[DFT-r2SCAN] CuS2Sc (P3m1): density = 3.96 g/cm³, energy above competing phases = -30 meV/atom, cohesive energy = 4.95 eV/atom
[r2SCAN with the coupling to phonons] TiAl3-type InPd3: Sommerfeld coefficient γ in r2SCAN = 3.67 mJ/(mol K²)
[DFT-r2SCAN] F4H2K2Si (Imm2): electronic permittivity by r2SCAN = 2.08
[r2SCAN+rVV10] B2Os2Ra (I4/mmm): width of the hyperbolic range of photon energy = 0.73 eV, chroma C* = 1, lightness L* = 65, redness a* = 0.00, yellowness b* = 1, least plasma energy over polarisations = 0.93 eV
[r2SCAN+rVV10] Ba3Br10Pb2 (Pnma): formation energy = -1.95 eV per atom
[DFT-r2SCAN] CaGaGeNi (Cmcm): formation energy = -0.55 eV per atom
[r2SCANh] H6LiMnSr2 (Fm-3m): formation energy = -0.47 eV per atom
[DFT-r2SCAN] GdFeO3-type erbium aluminate: formation energy = -3.69 eV per atom
[DFT-r2SCAN] FeSZr (F-43m): net magnetic moment = 0.00 μB per atom
[r2SCAN, for the best-conducting or the mean polarisation] ordered Ba0.5Sr0.5Cu2As2 (P4mm) (remark: above a zero of ε1 at 2.00 eV that is too damped to count): energy of the lowest plasmon for the best-conducting or the mean polarisation = 13.85 eV
[Boltzmann equation in r2SCAN] HP-rubidium triborate, temperature: 300: mean lattice thermal conductivity in r2SCAN at 300 K = 2.99 W/(m K), lattice thermal conductivity in its worst direction at 300 K by the Boltzmann equation in r2SCAN = 1.49 W/(m K), ratio of the best direction's lattice thermal conductivity to the worst's at 300 K by the Boltzmann equation in r2SCAN = 2.75, mean width of the phonons, as a share of their frequency, at 300 K by the Boltzmann equation in r2SCAN = 2.0 %, share of the lattice thermal conductivity that is tunnelling between modes at 300 K by the Boltzmann equation in r2SCAN = 17 %
[DFT-r2SCAN] RhSb2TcZr2 (P-4m2): formation energy = -0.68 eV per atom
[DFT-r2SCAN] Mo3P2V3 (I222): formation energy = -0.54 eV per atom
[r2SCAN+rVV10 with independent particles and HSE06's gap, at long wavelengths] IRaTe (P4bm): long-wave birefringence by independent particles = 0.736, long-wave refractive index by independent particles = 2.75
[r2SCAN+rVV10 with independent particles and HSE06's gap, at 589 nm] hafnium carbodiimide (C2/c), gap: HSE06, wavelength: 589, thickness: 500: refractive index at 589 nm, if that lies below the direct gap = 2.14, birefringence at 589 nm, if that lies below the direct gap = 0.922
[r2SCAN+D4] C2O5Ti (Imm2): lowest optical vibration = 171 cm⁻¹, highest vibration at Γ, with the longitudinal shift = 1793 cm⁻¹, total width of the hyperbolic ranges = 705 cm⁻¹, lowest polar vibration = 215 cm⁻¹
[rev-vdW-DF2] PbCu2Te3 (P21/m): formation energy = -0.11 eV per atom
[r2SCAN+rVV10] BiCaPt (Pnma): volume = 23.6 Å³ per atom
[r2SCAN+rVV10] Be2MgP2 (P-3m1) (remark: without LO-TO splitting): highest zone-center phonon frequency = 531 cm⁻¹
[DFT-r2SCAN] AsCoPd (P4/nmm): calculated band gap = 0.00 eV
[DFT (LDA)] Ca3Pt (Cmcm): volume = 28.0 Å³ per atom
[optB86b-vdW] Li2MgBiH (Immm): formation energy = -0.32 eV per atom
[HSE06+D3] 12R-lead(II) iodide: net magnetic moment = 0.00 μB per atom
[DFT-r2SCAN] AsPSe3 (R3): volume = 25.3 Å³ per atom
[DFT-r2SCAN] CuLaSi (P-6m2): volume = 21.5 Å³ per atom [experiment: CuLaSi (P63/mmc): volume = 21.41 Å³/atom (diffraction)]
[DFT-r2SCAN] BaCaO4Si (P3m1): calculated band gap = 5.13 eV
[r2SCAN+rVV10] Rb2CO3 (P21/c): net magnetic moment = 0.00 μB per atom
[DFT-HSE06] O2Sb2Se3Sr2 (C2/c): calculated band gap = 1.65 eV [experiment: O2Sb2Se3Sr2 (P21/c): optical gap = 1.72 eV (at an unstated temperature, by diffuse reflectance, on a powder)]
[HSE06+D3] SbBr3 (P63/mmc): formation energy = -0.47 eV per atom [experiment: SbBr3 (orthorhombic): formation enthalpy = -260 kJ/mol (293 K)]
[DFT-r2SCAN] InSbTe2 (R-3m): net magnetic moment = 0.00 μB per atom
[r2SCAN, of the electrons alone, at long wavelengths] MgO6Pb2Te (R3): refractive index = 2.240, birefringence = 0.004
[r2SCAN, an upper bound] Cl3CsZn (Amm2): depth of the polar well = 51.6 meV per atom, barrier to reversing the polarisation = 54.4 meV per atom